## AlLa<sub>2</sub>O<sub>6</sub>Ru (space group I4/m, No. 87)
AM05 results
calculated electronic band gap: 0.0 eV

## PPbSr (space group P-6m2, No. 187)
PBEsol results
calculated electronic band gap: 0.0 eV

## HfZrO4 (space group P-4m2), -1.5% uniaxial strain along [001]
GW (G0W0@PBE) results
calculated electronic band gap: 5.7 eV

## Ga<sub>3</sub>InS<sub>4</sub> (space group P3m1, No. 156)
PBE+D3(BJ) results
calculated electronic band gap: 1.3 eV

## L11 PtPd (space group R-3m)
r2SCAN results
calculated electronic band gap: 0.0 eV

## Pt3PdGe2Si2 (space group Pm), at 4 GPa
LDA results
calculated electronic band gap: 0.0 eV

## AsSc (space group F-43m, No. 216)
LDA results
calculated electronic band gap: 1.5 eV
experiment: AsSc (Fm-3m): band gap = 0 eV (metallic, no gap)

## Ga<sub>4</sub>MgO<sub>8</sub>Zn (space group F-43m, No. 216)
PBE0@PBE results
calculated electronic band gap: 5.4 eV
experiment: Zn0.5Mg0.5Ga2O4 (alloy, spinel, Fd-3m): optical gap = 4.75 eV (single crystal, optical absorption)

## S<sub>2</sub>Sn (space group Fd-3m, No. 227)
PBE+D3(BJ) results
calculated electronic band gap: 1.1 eV
experiment: S2Sn (berndtite, P-3m1): band gap = 2.1 eV

## CrSBr (space group Pmmn), spins alternating (110) planes
LDA results
calculated electronic band gap: 0.8 eV
experiment: CrSBr (FeOCl type, Pmmn): band gap = 1.5 eV (electronic gap, approximate)

## Cu<sub>2</sub>S (space group Pn-3m, No. 224), under biaxial strain of +3% in the (001) plane, other dimensions fixed
B3PW91 results
calculated electronic band gap: 2.8 eV
experiment: unstrained Cu2S (phase not stated): band gap = 1.2 eV (0 K)

## C<sub>3</sub>HfNTi<sub>3</sub> (space group R3m, No. 160)
LAK results
calculated electronic band gap: 0.0 eV

## BiSbSe<sub>2</sub>Te (space group R3m, No. 160), ε_[1-100] = -1%, uniaxial
HSE06@PBE results
remark: doubtful: the gap is so narrow that the bands may be crossed or inverted
calculated electronic band gap: 0.1 eV
experiment: unstrained BiSbSe2Te (alloy, R-3m): band gap = 0.16 eV (300 K, onset of infrared transmittance)

## AgP2BiS6, sheet
HSE06+D3(BJ) results
calculated electronic band gap: 3.0 eV

## PtSe<sub>4</sub>Sn, isolated sheet, isotropic in-plane strain of +1%
LDA results
calculated electronic band gap: 0.8 eV

## Ga3AlP2Sb2 (space group Pmm2)
PBE results
calculated electronic band gap: 0.2 eV

## CaCdZnSb2 (space group P3m1), +1% biaxial strain in the (0001) plane
PBE results
calculated electronic band gap: 0.0 eV

## Cd<sub>3</sub>Se<sub>2</sub>Te<sub>2</sub>Zn (space group Cmm2, No. 35), -0.5% biaxial strain parallel to (010)
PBE results
calculated electronic band gap: 0.4 eV

## AlInN<sub>2</sub> (space group P-4m2, No. 115), fixed ScInN<sub>2</sub> cell
PBE0 results
calculated electronic band gap: 2.0 eV
experiment: Al0.5In0.5N (alloy, wurtzite, P63mc): optical gap = 2.56 eV (film, sputtered on sapphire, degenerate n-type 10^20-10^21 cm-3, Burstein-Moss shifted)

## Cu<sub>2</sub>GaO<sub>4</sub>Sc (space group P-3m1, No. 164)
B3LYP results
calculated electronic band gap: 3.0 eV

## AsBrGa<sub>2</sub> (space group R3m, No. 160), -1% biaxial strain parallel to (0001)
r2SCAN results
calculated electronic band gap: 1.3 eV

## Cu<sub>2</sub>ScTi (space group P4/mmm, No. 123), -2.4% biaxial strain parallel to (001)
LDA results
calculated electronic band gap: 0.0 eV

## Ba2HgO3 (space group C2/c)
PBE results
calculated electronic band gap: 1.3 eV

## wurtzite ZnSe (space group P63mc)
HSE06 results
calculated electronic band gap: 2.5 eV
experiment: band gap = 2.8 eV (wurtzite, 300 K, direct)

## GaLaO<sub>3</sub> (space group I4/mcm, No. 140)
PBE results
calculated electronic band gap: 3.2 eV
experiment: GaLaO3 (orthorhombic perovskite, Pnma): band gap = 4.4 eV

## Al<sub>2</sub>GaInN<sub>4</sub> (space group P-42m, No. 111)
HSE06 results
calculated electronic band gap: 3.1 eV

## GaTe, sheet, +2% uniaxial strain in its plane, at right angles to a shortest lattice vector
HSE06@PBE results
calculated electronic band gap: 2.2 eV

## PdNi (space group P-3m1)
TPSS results
calculated electronic band gap: 0.0 eV

## AsGa<sub>4</sub>P<sub>3</sub> (space group P-43m, No. 215)
PBE+D3(BJ) results
calculated electronic band gap: 1.3 eV
experiment: GaP0.75As0.25 (alloy, F-43m): band gap = 2.12 eV (300 K, indirect, single-crystal epitaxial film, optical measurement)

## TeSe5 (space group C2), at 4.5 GPa
r2SCAN results
calculated electronic band gap: 0.4 eV

## β-cristobalite O<sub>2</sub>Si (space group Fd-3m, No. 227)
r2SCAN results
calculated electronic band gap: 6.0 eV
experiment: O2Si (quartz, P3121): band gap = 9.0 eV (approximate)

## Mo<sub>2</sub>S<sub>3</sub>Se<sub>3</sub>Ti, isolated sheet
GFN1-xTB (tight binding) results
calculated electronic band gap: 0.0 eV